Simulation summary

[PBE+D3(BJ)] As2SSeCl2 (#11): volume = 22.9 Å³/atom
[MACE-MPA-0 (machine-learned potential)] ordered Ba0.5Ca0.5AlGa3 (#21): volume = 21.9 Å³/atom
[PBEsol] chalcopyrite CuInS2 (I-42d): volume = 20.8 Å³/atom; vs experiment: volume 21.22 Å³/atom (diffraction)
[PBEsol] SiGe3O8 (C2): volume = 14.6 Å³/atom
[rigid-ion Morse (force field)] monoclinic ZrO2 (P21/c): volume = 11.8 Å³/atom; vs experiment: volume 11.70 Å³/atom (diffraction)
[SevenNet-0 (machine-learned potential)] AlScO3 (#161): volume = 10.1 Å³/atom; vs experiment: AlScO3 (Pnma): volume 9.30 Å³/atom (283 K, diffraction)
[MACE-MPA-0 (machine-learned potential)] Mg4Sb2O (#139): volume = 19.4 Å³/atom
[PET-OMat-S (machine-learned potential)] ordered Cd0.5Zn0.5O (#31): volume = 14.5 Å³/atom
[RPBE] MoTiN2 (#187): volume = 11.7 Å³/atom
[MACE-MPA-0 (machine-learned potential)] Ga4CdAs4Se (#160): volume = 24.8 Å³/atom
[WC] Zr6ScMgSi8 (#5): volume = 17.5 Å³/atom
[PBE+D3(BJ)] Sb2Te3 (#62): volume = 31.7 Å³/atom; vs experiment: Sb2Te3 (R-3m): volume 31.24 Å³/atom (diffraction)
[PBE] B4AlSb2As3 (Imm2): volume = 17.5 Å³/atom
[PET-OMat-S (machine-learned potential)] GaInNAs (#156): volume = 19.7 Å³/atom
[PBEsol] AlScBi2O6 (#146): volume = 12.2 Å³/atom
[PBEsol] ordered Ga0.5Al0.5P (#156): volume = 20.3 Å³/atom
[PBE] Cu2AuAsSe3S (#8): volume = 22.6 Å³/atom
[r²SCAN] HgCsBr3 (#221): volume = 35.3 Å³/atom; vs experiment: volume 38.42 Å³/atom (diffraction)
[SevenNet-l3i5+D3(BJ) (machine-learned potential)] Ga2InN3 (#36): volume = 12.8 Å³/atom
[MACE-MPA-0 (machine-learned potential)] ordered AlP0.25As0.5Sb0.25 (#8): volume = 23.9 Å³/atom
[SevenNet-l3i5 (machine-learned potential)] Zr3NbHf2C3N3 (#157): volume = 12.3 Å³/atom
[PBEsol] ZrGeO4 (F222): volume = 12.5 Å³/atom; vs experiment: ZrGeO4 (I41/a): volume 10.41 Å³/atom (diffraction)
[r²SCAN] ordered Ca0.75Sr0.25 (#221): volume = 46.5 Å³/atom
[MEAM (force field)] Cu2Pt (#12): volume = 13.0 Å³/atom
[r²SCAN] HfTi3 (Imm2): volume = 18.6 Å³/atom
[rigid-ion Morse (force field)] MgGeO3 (#155): volume = 9.8 Å³/atom; vs experiment: MgGeO3 (C2/c): volume 10.88 Å³/atom (293 K, diffraction)
[SevenNet-l3i5 (machine-learned potential)] Ru (#63): volume = 13.9 Å³/atom; vs experiment: Ru (P63/mmc): volume 13.55 Å³/atom (diffraction)
[PBEsol] In2PAs (Pmn21): volume = 26.7 Å³/atom
[MACE-MPA-0+D3(BJ) (machine-learned potential)] ordered MgSn0.5Si0.5O3 (#146): volume = 10.1 Å³/atom
[MACE-MPA-0 (machine-learned potential)] Zr2Fe (I4/mcm): volume = 18.5 Å³/atom; vs experiment: volume 19.01 Å³/atom (diffraction)
[PBEsol] ordered KTa0.25Nb0.75S3 (#160): volume = 22.8 Å³/atom
[GFN1-xTB (tight binding)] ordered Al0.75Ga0.25P0.125As0.875 (#8): volume = 22.1 Å³/atom